Calculated properties

Q: What does rev-vdW-DF2 give for Hf2Ge (space group I4/mcm, no. 140)?
A: The volume is 19.3 Å³ per atom.

Task: estimate the r2SCAN meta-GGA result for ZnGa4P4S (space group R3m) (+1.5% biaxial strain in the (11-20) plane).
Answer: volume 20.6 Å³ per atom

Task: estimate the PET-OMat-S (machine-learned potential) result for Hf2NiAg (space group Fm-3m, no. 225).
Answer: longitudinal speed of sound in a polycrystal 3.625 km/s, transverse speed of sound in a polycrystal 1.345 km/s and elastic Debye temperature 173.7 K

Q: What does DFT (PBEsol) give for MgZnO2 (space group P3m1, no. 156)?
A: The calculated band gap is 1.56 eV.
As measured, Mg0.5Zn0.5O (alloy) has a band gap of 4.5 eV (film, metastable solid solution).

Task: estimate the mBEEF result for VMg3Se4 (space group P-43m).
Answer: volume 28.3 Å³ per atom

Task: estimate the r2SCAN+D3(BJ) result for SnS2 (space group R-3m) (+1.6% biaxial strain in the (0001) plane).
Answer: lattice constant a 3.718 Å, lattice constant c 52.93 Å, density 4.312 g/cm³, mean distance to the nearest neighbour 2.585 Å, shortest distance from Sn to its first shell of neighbours 2.585 Å and longest distance from Sn to its first shell of neighbours 2.586 Å
As measured, unstrained SnS2 (rhombohedral R-3m) has a = 3.64, c = 53 Å. As measured, unstrained SnS2 (α) has a density of 4.5 g/cm³.

Q: What does r2SCAN meta-GGA give for LuB6 (space group Pm-3m, no. 221)?
A: The volume is 9.6 Å³ per atom.

Q: What does DFT-LDA give for Cs4BeAs2 (space group R-3m, no. 166)?
A: The calculated band gap is 0.93 eV.

Task: estimate the HSEsol result for BaY (space group P-6m2, no. 187).
Answer: volume 41.5 Å³ per atom

Task: estimate the AM05 result for InSnF5 (space group Immm) (-0.75% biaxial strain in the (001) plane).
Answer: volume 20.5 Å³ per atom

Task: estimate the SevenNet-0 (machine-learned potential) result for SrAl2O4 (space group Pnma, no. 62).
Answer: bulk modulus 159 GPa

Q: What does DFT-LDA give for Fe3CoMn2 (space group P4/mmm, no. 123)?
A: The calculated band gap is 0.00 eV.

Q: What does DFT (PBEsol) give for Be4Se3O (space group Amm2, no. 38) (remark: without LO-TO splitting)?
A: The highest zone-center phonon frequency is 650 cm⁻¹.

Q: What does MACE-MPA-0 (machine-learned potential) give for BSiGeP (space group Cc)?
A: The formation energy is -0.03 eV per atom.

Task: estimate the r2SCAN meta-GGA result for Ga5PAs3Sb (space group Imm2, no. 44) (remark: without LO-TO splitting).
Answer: highest zone-center phonon frequency 347 cm⁻¹

Task: estimate the r2SCAN meta-GGA result for V5Sn (space group Cmmm).
Answer: volume 14.4 Å³ per atom

Task: estimate the DFT (PBEsol) result for RuGe2Al6 (space group P-62m, no. 189).
Answer: volume 16.3 Å³ per atom

Task: estimate the DFT (PBEsol) result for Mg2SnS3O (space group Cm, no. 8).
Answer: calculated smallest direct gap 0.315 eV

Task: estimate the r2SCAN+D3(BJ) result for CdI2-type SiS2 (-0.5% uniaxial strain along [11-20]).
Answer: volume 18.0 Å³ per atom
Experiment gives unstrained SiS2 (I-42d) a volume of 21.34 Å³/atom (diffraction).

Task: estimate the LAK result for L21 VNi2Al.
Answer: density of states within about 0.2 eV of the Fermi level 0.822 states/eV per atom and mean Fermi velocity 2.568 10⁵ m/s

Task: estimate the TM result for Cd4Hg2STe5 (space group P3m1, no. 156) (-1% biaxial strain in the (0001) plane).
Answer: volume 32.6 Å³ per atom

Task: estimate the r2SCAN+rVV10 result for MnRhPtAl (space group F-43m, no. 216) (on the lattice of MnCoPtAl).
Answer: density of states within about 0.2 eV of the Fermi level 0.278 states/eV per atom, mean Fermi velocity 6.795 10⁵ m/s, spin polarisation near the Fermi level 32.17 % and largest spin moment on one atom 3.922 μB

Q: What does DFT (PBEsol) give for V2Ru (space group C2/m, no. 12)?
A: The density of states within about 0.4 eV of the Fermi level is 0.802 states/eV per atom.

Q: What does r2SCAN+D3(BJ) give for Ti4SnGeAs2Te4 (space group I-42m, no. 121) (at 4.5 GPa)?
A: The volume is 19.2 Å³ per atom.